Simulation summary

Formula  Space group  Case  Functional  Result  experiment
C5H5NO3S  P21/c  at 1.5 GPa  HSE06+D3  unit cell dimension a 5.119 Å; b-axis length 14.95 Å; cell length c 7.677 Å; mass density 1.939 g/cm³; average nearest-neighbor distance 1.190 Å; minimum distance from O to its nearest neighbors 1.437 Å  C5H5NO3S (P21/c): a = 5.428 Å (single crystal, 298 K, single-crystal X-ray diffraction, on the paper's own axes)
trigonal CsYMnCl$_{6}$  P312  -  BLYP  magnetization M 0.56 μB/atom  -
monoclinic Nb$_{8}$Ni$_{3}$Au  C2/m  -  r²SCAN  atomic volume 16.0 Å³/atom  -
Cu3AsS4  P-43m  +1% biaxial strain in the (111) plane  BEEF-vdW  atomic volume 19.5 Å³/atom  unstrained Cu3AsS4 (Pmn21): volume = 18.46 Å³/atom (diffraction)
hexagonal Fe$_{3}$Ir  P6$_{3}$/mmc  +3% biaxial strain in the (0001) plane  vdW-DF3-opt2  DOS within ~0.2 eV of E$_{F}$ 1.323 states/eV per atom  -
cubic MnTl$_{12}$  Im$\bar{3}$  -  GGA-PBEsol  magnetization M 0.30 μB/atom  -
orthorhombic SnSi$_{2}$O$_{6}$  C222  C222 order with 67% unlike pairs  rigid-ion Morse (force field)  atomic volume 16.8 Å³/atom  -
tetragonal Rh$_{8}$CuNi  P4/mmm  at 8 GPa  r²SCAN  unit cell dimension a 2.664 Å; cell length c 18.18 Å; mass density 12.17 g/cm³; average nearest-neighbor distance 2.596 Å; minimum distance from Rh to its nearest neighbors 2.530 Å; d$_{max}$ from Rh to its first coordination shell 2.669 Å  -